SC16 gallium arsenide in Pa-3, #205
functional: bond-order (force field)
volume: 20.6 Å³/atom
measured: GaAs (F-43m): volume = 22.59 Å³/atom (diffraction)